When silver aluminum sulfide (P3m1) is calculated with r²SCAN-L, the atomic volume is 18.3 Å^3/atom. Experimentally, it has a volume of 18.14 Å³/atom (diffraction).
We ran MACE-MPA-0 (machine-learned potential) on InAlO3 (P21/m) and found that its atomic volume is 12.9 Å^3/atom.
We ran DFT-PBEsol on SrMgAu2Si2 (P-3m1) and found that its atomic volume is 19.8 Å^3/atom.
When LaBiO2Cl2 (P4mm) is calculated with PET-OMAD-S (machine-learned potential), the atomic volume is 18.9 Å^3/atom.